Crystal; Symmetry; Case; Theory; Remark; Result; experimental value
AlB2N2P; I-4m2; at 10 GPa; DD-r²SCANH; -; computed min. direct gap 2.401 eV; -
Ga3AlPAs3; R3m; at 4 GPa; B3PW91; -; computed min. direct gap 2.486 eV; -
Al5P3Sb2; R3m; -; HISS; -; "computed min. direct gap 1.762 eV; orientationally averaged effective hole mass (harmonic average) 0.266 m0"; -
HgZn2Te3; C2; -; DFT (LDA); -; computed min. direct gap 0.641 eV; -
chalcopyrite silver aluminum sulfide; -; -; DD-PBE0; -; computed min. direct gap 3.396 eV; band gap = 3.13 eV (chalcopyrite)
titanium orthosilicate; I-4m2; -; DD-RSH-CAM; -; computed min. direct gap 5.476 eV; -
Cd2 Pb2 S3 Se1; C2; -; GLLB-SC; -; computed min. direct gap 1.872 eV; -
ScRbO2; P63/mmc; -; DFT-HSE06; -; computed min. direct gap 2.524 eV; -
Sn1 Te5 Zn4; Imm2; -; r²SCAN+SOC; -; computed min. direct gap 1.488 eV; -
C4 Cd1 Hg1 N4 S4; I-4; lattice fixed to that of HgZnC4N4S4; r²SCAN+SOC; -; computed min. direct gap 2.995 eV; unstrained C4 Cd1 Hg1 N4 S4 (I-4): band gap = 3.27 eV
Ba4PCl5; Immm; -; DFT-HSE06; -; "computed min. direct gap 2.430 eV; orientationally averaged effective hole mass (harmonic average) 2.651 m0"; -
Al1 As1 H1 Na1; P6_3mc; -; WC; -; computed min. direct gap 2.401 eV; -
lithium iodate; P6_3; at a pressure of 2.5 GPa; DFT-HSE06; -; computed min. direct gap 4.991 eV; -
rhombohedral BiAlO3; R3c; +2.4% biaxial strain in the (11-20) plane, other dimensions held; TM; -; computed min. direct gap 2.892 eV; -
Bi1 Br6 Cs1 Li2; R-3; biaxial ε_∥ = -1%, (10-10) plane; HSE03; -; computed min. direct gap 4.090 eV; -
ZnPbP2; I-42d; +1% biaxial strain in the (001) plane; DFT-HSE06; -; "computed min. direct gap 0.514 eV; E_strained − E_unstrained 1.381 meV per atom; ⟨σ_∥⟩ (tension positive) 0.972 GPa"; -
Cu3AsS2Se2; C2; -; HSE03; doubtful; computed min. direct gap 0.581 eV; -
Ca3 O4 Zn1; Cmmm; uniaxial ε_[001] = -2.4%, ε_⊥ = 0; DFT-HSE06; -; computed min. direct gap 4.849 eV; -
Ba2 Br1 C1 I1 N2; Cm; at a pressure of 3 GPa; DFT-HSE06; -; computed min. direct gap 5.066 eV; -
As2 B3 Sb1; Imm2; [010] axis strained uniaxially by -1.5%; DFT (LDA); -; computed min. direct gap 1.290 eV; -
Ag1 As1 Li2 S4; I-42m; biaxial ε_∥ = +1.5%, (100) plane; DFT-HSE06; -; computed min. direct gap 2.933 eV; -
Al2 In3 P1 Sb4; R3m; biaxial ε_∥ = +2%, (0001) plane; DFT-HSE06; -; computed min. direct gap 0.254 eV; -
NOClF4; I4cm; at 4.5 GPa; HSE06+D3; -; computed min. direct gap 3.981 eV; -
ordered MgS0.2Se0.8; I4/mmm; biaxial ε_∥ = -1.5%, (001) plane; DFT (LDA); -; computed min. direct gap 2.090 eV; -